DFT results

Fe3NiP2 (Pmc21) / r²SCAN / formation energy: -0.32 eV per atom
C<sub>2</sub>SF<sub>6</sub> (No. 11) / HSE / calculated band gap: 6.47 eV
YScO3 (Pnma) / HSE / formation energy: -3.70 eV per atom
YSb<sub>3</sub>Te<sub>6</sub> (No. 11) / r2SCAN+rVV10 / formation energy: -0.48 eV per atom
RbAg2I3 (Cmcm) / r2SCAN+rVV10 / shear modulus: 6 GPa / Young's modulus: 17 GPa
FeGaAl (No. 47) / r2SCAN+DMFT at 600 K with a fixed double counting / magnetic ions' share of the states at the poorer edge of the gap by DMFT, taken as 0 if there is no gap or a wide band sets it: 0.00 %
YAl<sub>3</sub>N<sub>4</sub>(110) surface (No. 215) / r²SCAN / surface energy: 1.44 J/m²
Cs<sub>2</sub>AgNbTe<sub>4</sub> (No. 70) / r2SCAN+rVV10 / formation energy: -0.82 eV per atom
KAg<sub>2</sub>Te<sub>2</sub> (No. 139) / r2SCAN+rVV10 (remark: the crystal is unstable) / energy given off on taking up O2: 5.13 eV per molecule
lime (CaO) / r2SCAN, harmonic / lowest optical phonon at Γ (negative if imaginary) by r2SCAN: 284 cm⁻¹ / highest phonon at Γ without the LO shift by r2SCAN: 284 cm⁻¹ / lowest phonon among the waves that double the cell (negative if imaginary) by r2SCAN: 183 cm⁻¹ / most imaginary phonon (negative, or 0 if there is none) by r2SCAN: 0 cm⁻¹ / top of the phonon spectrum by r2SCAN: 566 cm⁻¹ / mean phonon frequency by r2SCAN: 295 cm⁻¹; vs experimental value: highest zone-centre phonon = 295 cm⁻¹ (infrared dielectric response)
BaLa<sub>2</sub>Sc<sub>2</sub>O<sub>7</sub> (No. 136) / HSE / magnetic moment: 0.00 μB per atom
chalcopyrite BeSiAs2 (I-42d) / diffusion Monte Carlo on cohesion (with LDA's fixed nodes, against r2SCAN) / correction by diffusion Monte Carlo to the cohesive energy: -0.08 eV per atom
WAl6Ge (Pm-3) / r²SCAN / density: 5.57 g/cm³ / energy above competing phases: 50 meV/atom / cohesive energy: 4.26 eV/atom / states at Fermi level: 0.31 per eV per atom
BiInO<sub>4</sub> (No. 65) / r2SCANh / calculated least direct gap: 0.69 eV / density: 8.15 g/cm³ / energy above competing phases: 31 meV/atom
Hf2TaGe2 (P4/mbm) / r²SCAN / bulk modulus: 165 GPa
Ni<sub>5</sub>Sb<sub>2</sub> (No. 12) / r²SCAN / density: 9.58 g/cm³ / energy above competing phases: 21 meV/atom / cohesive energy: 4.18 eV/atom / states at Fermi level: 0.73 per eV per atom